Al3 Ga4 In1 O12 [R3]; DFT-PBE; volume per atom 9.9 Å³ per atom
As1 Be1 Ge1 P1 [R3m], neutral As vacancy, 28-site supercell; DFT-PBEsol; average outward displacement of the defect's nearest neighbors 0.121 Å; maximum displacement of a host atom from its unrelaxed position 0.408 Å
Pb7 S5 Te2 [P1̄], Cu-on-Pb substitution (next to 5 S and 1 Te), on 1 of 14 sublattice sites; DFT-PBE (remark: doubtful: it includes the strain energy of another functional's geometry); substitutional energy 1.60 eV
MnCoPtNi, (110) film, about 8 Å thick (on the ordered crystal's own axes); AM05; total magnetic moment per atom 1.56 μB per atom
Mo1 Nb2 S8 Ti1 [Pm]; DFT-r2SCAN; DOS near E_F (about ±0.4 eV) 0.551 states/eV per atom
Bi1 K1 Na1 Nb1 O6 [F4̄3m]; HSE06@PBE; calculated band gap 2.43 eV
Cr [Im-3m]; optB86b-vdW (remark: doubtful); DOS near E_F (about ±0.4 eV) 0.757 states/eV per atom
FeB-type HfSi [Pnma]; DFT-PBE; lattice parameter a 6.900 Å; b-axis lattice constant 3.791 Å; lattice parameter c 5.245 Å [experiment: a = 6.889, b = 3.772, c = 5.223 Å (diffraction, on the paper's own axes)]
As2 Cd1 K4 [R3̄m], Ba-on-K substitution (10-fold site), on 1 of 16 sublattice sites; DFT-PBE (remark: doubtful: it includes the strain energy of another functional's geometry); substitutional energy -0.41 eV
S1 Te2 Zn3 [I4̄m2], (100) slab, 4.2 Å thick film; DFT-PBE; ionization energy 5.25 eV
O1 Se1 Zr1 [P4/nmm], (100) slab, 3.6 Å thick film; DFT-r2SCAN; mean distance to the closest neighbouring atom 2.327 Å; separation of the film's two opposite outermost atomic planes 3.100 Å; shortest interatomic distance d_min 2.112 Å
Ge1 O8 Sn2 Zr1 [Pm]; rSCAN (remark: doubtful: it includes the strain energy of another functional's geometry); formation energy from the elements -2.35 eV atom⁻¹
In3Ga3AlBN8 [Cm]; DFT-PBE; volume per atom 12.4 Å³ per atom
cubic perovskite barium zirconium oxide; BLYP; calculated widest DOS gap near the Fermi level E_F 3.207 eV; calculated highest occupied to lowest unoccupied eigenvalue gap 3.207 eV [experiment: band gap = 5.3 eV (cubic perovskite)]
Ga1 Nb2 Rh1 [Pmmm]; DFT-PBEsol; DOS near E_F (about ±0.2 eV) 0.605 states/eV per atom
As1 K4 P1 Zn1 [R3m], (112̄0) slab, 11.3 Å thick film; DFT-PBEsol; conduction band minimum below the vacuum level 2.21 eV
Al1 B1 N2 [Amm2]; rVV10; volume per atom 11.2 Å³ per atom
As2 S3 Sb2 Se1 Te2, sheet; HSE06@PBE (remark: doubtful); conduction band minimum below the vacuum level 4.93 eV
F3 I1 Sn2 [Cmcm]; HSE06@PBE; calculated band gap 2.95 eV
Co3 F8 Li4 O1 [Cm], Mn-on-Co substitution (site 2 of 3), on 1 of 9 sublattice sites; r²SCAN+rVV10; cell spin magnetic moment 27 Bohr magnetons; highest spin moment of any atom 3.299 Bohr magnetons
Fe1 Mn1 Ni2 [I4̄m2], (100) slab, 7.0 Å thick film; DFT-PBE (remark: not the ground state); work function φ 4.30 eV
Co1 Fe1, (100) film, roughly 8 angstroms thick; DFT-r2SCAN; DOS near E_F (about ±0.2 eV) 0.512 states/eV per atom; highest spin moment of any atom 3.207 Bohr magnetons
Ag2 Cd1 O4 Ti1 [P3̄m1], Zr-on-Ti substitution, on 1 of 4 sublattice sites; DFT-PBE (remark: doubtful: it includes the strain energy of another functional's geometry); substitutional energy -0.82 eV
Ba4 Hf1 O12 Ti1 Zr2 [I4mm]; DFT-HSE06; calculated band gap 4.14 eV
S8 Sn3 V1 [P3̄m1], sheet, 2-layer-thick film; PBE+D3(BJ) (remark: doubtful: the cells may differ in a second way, such as a distortion that only some of them made, so their differences needn't come from the stated change); mean distance to the closest neighbouring atom 2.463 Å; geometric thickness (center to center of the outermost atoms) 8.623 Å; average layer-to-layer distance 5.598 Å
InP (indium monophosphide), (110) film, approximately 8 Å thick, with As on the outermost P sites; PBE+D3; calculated minimum vertical band gap 1.147 eV
beta-hafnium nitride bromide, sheet, 3-layer-thick film; PET-OMat-S+D3(BJ) (machine-learned potential); cleaving energy 0.32 J/m2
SnO (tin(II) oxide), F-on-O substitution in a sheet, x_F = 25%; DFT (LDA); work function φ 3.30 eV
Br1 Cl1 Ge4 P2, sheet; DFT-PBEsol; calculated widest DOS gap near the Fermi level E_F 1.148 eV; calculated highest occupied to lowest unoccupied eigenvalue gap 1.148 eV
perovskite potassium trifluoromagnesate, Hg-on-K substitution, on 1 of 7 sublattice sites; DFT (LDA); cell spin magnetic moment 1 Bohr magnetons; highest spin moment of any atom 0.778 Bohr magnetons
Co1 Rh1 [C2/m], (001) slab, 15.8 Å thick film; DFT-r2SCAN; calculated band gap 0.00 eV
CsCl-type caesium hydride [Pm3̄m], (110) slab, 5.4 Å thick film; DFT-PBE; conduction band minimum below the vacuum level 0.73 eV